Simulation summary

When CaC2-III is calculated with r2SCAN-L, the atomic volume is 15.9 Å^3/atom. In the lab, CaC2 (P-1) shows a volume of 16.32 Å³/atom (diffraction).
We ran HSE06 on AlHfSi (P3_212) and found that its calculated band-gap energy is 0.00 eV.
We ran r2SCAN on Ti3Si4C7 (R3m) and found that its ΔHf is -0.27 eV/atom.
We ran r2SCAN on MgZn2O3 (I4/mmm) (+0.8% biaxial strain in the (001) plane) and found that its strain along the (001) plane normal is -0.763 %.